formula & space group & functional & cell volume per atom [A^3/atom] & experiment \\
\hline
W2Si3As3S4 & #174 & r2SCAN+rVV10 & 21.3 & - \\
La2SnO & #129 & r2SCAN & 26.7 & - \\
PbHfSe3 & #62 & r2SCAN+rVV10 & 26.7 & - \\
Cd3ZnGe2Si2As8 & #81 & r2SCAN+rVV10 & 23.7 & - \\
PbBiFeHfO6 & #146 & r2SCAN+U & 13.4 & - \\
TiCl2 & P63/mmc & HSE06+D3 & 19.7 & - \\
BaSr2V2O8 & R-3m & r2SCAN+rVV10 & 14.3 & - \\
V4S7 & #11 & r2SCAN & 24.6 & - \\
Ni2FeS3 & C2221 & r2SCAN & 14.5 & - \\
Sc3Se4 & Pm-3m & r2SCAN+rVV10 & 22.3 & - \\
(NO)(CO2)(BF4) & #8 & r2SCAN+rVV10 & 12.4 & - \\
Ga2GeO5 & #57 & r2SCAN & 12.4 & - \\
Ta2HgC & #194 & r2SCAN & 15.4 & - \\
CsCaInS3 & #63 & vdW-DF3-opt2 & 29.1 & - \\
PdO2 & Pnnm & r2SCAN+rVV10 & 10.3 & - \\
Tl2Hg3S4 & #15 & r2SCAN+rVV10 & 25.4 & volume = 25.07 Å³/atom (293 K, diffraction) \\